{"formula": "NaMnTiF6 (sodium manganese titanium fluoride)", "sg": "P312", "xc": "PBEsol", "energy of formation [eV per atom]": -2.80}
{"formula": "Bi2TcO5 (bismuth technetium oxide)", "sg": "C2/m", "xc": "HSE06", "largest atomic moment [μB]": 1.41, "magnetisation [T]": 0.00}
{"formula": "Na2Ag5F8", "sg": "C2/m", "xc": "r2SCAN", "energy of formation [eV per atom]": -1.63}
{"formula": "CsAgBr3 (cesium silver bromide)", "sg": "C2221", "xc": "r2SCAN", "density [g/cm³]": 4.77, "energy above competing phases [meV/atom]": 16, "cohesive energy [eV/atom]": 2.59}
{"formula": "NaCu4S4 (sodium copper sulfide)", "sg": "P2/c", "xc": "r2SCAN", "volume [Å³ per atom]": 18.6}
{"formula": "AgGaSeS", "sg": "P32", "xc": "PBE", "density [g/cm³]": 5.20, "energy above competing phases [meV/atom]": 83, "cohesive energy [eV/atom]": 3.11}
{"formula": "SiO2", "sg": "R-3", "xc": "HSE06", "calculated band gap [eV]": 7.44, "experiment": "SiO2 (phase not stated): band gap 9.0 eV (300 K)"}
{"formula": "ordered Mg0.5Hg0.5O", "sg": "R-3m", "xc": "HSE06", "calculated least direct gap [eV]": 3.76, "density [g/cm³]": 7.94, "energy above competing phases [meV/atom]": 16}
{"formula": "LaOSe", "sg": "Cmce", "xc": "r²SCAN+rVV10", "bulk modulus [GPa]": 91}
{"formula": "IrZnGa", "sg": "Fdd2", "xc": "PBEsol", "energy of formation [eV per atom]": -0.36}
{"formula": "Bi2O2Se", "sg": "I4/mmm", "xc": "r²SCAN+rVV10", "volume [Å³ per atom]": 18.3, "experiment": "volume 18.49 Å³/atom (diffraction)"}
{"formula": "LuIrBe", "sg": "P63/mmc", "xc": "PBEsol", "mean linear thermal expansion at 300 K in the full quasi-harmonic approximation by PBEsol [10⁻⁶/K]": 9.0, "share of the positive part of the expansion at 300 K that modes with a negative Grüneisen parameter cancel, by PBEsol [%]": 9}